Simulation summary

monoclinic TlGaSe2 (C2/c); B3LYP (remark: it relaxed far from the starting structure); lattice constant a 11.238 Å; lattice constant b 11.171 Å; lattice constant c 16.421 Å; cell angle β 99.25 degrees; vs expt.: a = 10.772, b = 10.771, c = 15.636 Å (monoclinic layered, literature crystal structure, on the paper's own axes)
EuIrGe3 (I4mm); PBE0; lattice constant a 4.445 Å; lattice constant c 10.034 Å; vs expt.: a = 4.43, c = 10.041 Å (tetragonal BaNiSn3-type, powder XRD)